Computed values

Q: What does DFT-HSE06 give for AgIrO2 (R-3m)?
A: The theoretical minimum direct energy gap is 2.08 eV.

Q: What does DFT-HSE06 give for Hg3SO4 (P21/m)?
A: The theoretical minimum direct energy gap is 2.21 eV.

Task: estimate the DFT-HSE06 result for TlScSe2 (R-3m).
Answer: theoretical minimum direct energy gap 1.94 eV

Q: What does DFT-HSE06 give for AgLuSe2 (P212121)?
A: The theoretical minimum direct energy gap is 2.08 eV.

Task: estimate the DFT-HSE06 result for W3O6(BO3)2 (P1).
Answer: theoretical minimum direct energy gap 3.70 eV

Q: What does HSE06+D3 give for suredaite (PbSnS3)?
A: The theoretical minimum direct energy gap is 1.50 eV, the ρ_calc is 6.30 g/cm³ and the energy relative to the most stable decomposition products is -24 meV/atom.
In experiments on it, the band gap is 1.05 eV (orthorhombic) and the density is 5.96 g/cm³ (orthorhombic).

Q: What does DFT-HSE06 give for Rb2SiF6 (Fm-3m)?
A: The theoretical minimum direct energy gap is 9.80 eV.

Q: What does r²SCAN+rVV10 give for Li2HgBr4 (Pmn21)?
A: The theoretical minimum direct energy gap is 2.81 eV.

Task: estimate the DFT-HSE06 result for RhReAs2Te2 (Pc).
Answer: theoretical minimum direct energy gap 1.08 eV and theoretical E_g^SOC 0.52 eV

Q: What does DFT-HSE06 give for SrGa2Te4 (I422)?
A: The theoretical minimum direct energy gap is 1.35 eV, the ρ_calc is 5.25 g/cm³ and the energy relative to the most stable decomposition products is 14 meV/atom.
Experiment gives SrGa2Te4 (I4/mcm) a band gap of 0.93 eV (powder, 295 K, diffuse reflectance).

Q: What does DFT-HSE06 give for RbAu (Cmcm)?
A: The theoretical minimum direct energy gap is 0.21 eV.

Q: What does DFT-HSE06 give for Na2SrTa2O7 (I4/mmm)?
A: The theoretical minimum direct energy gap is 4.08 eV.